formula, observed, theory, result
mullite-type PbAlO(BO3), "a = 6.921, b = 5.713, c = 8.021 Å (diffraction, on the paper's own axes)", HSEsol, unit cell dimension a 7.012 Å; b lattice parameter 5.705 Å; cell length c 7.939 Å
dysprosium gallium garnet (DGG), a = 12.32 Å (garnet), HSE06, unit cell dimension a 12.272 Å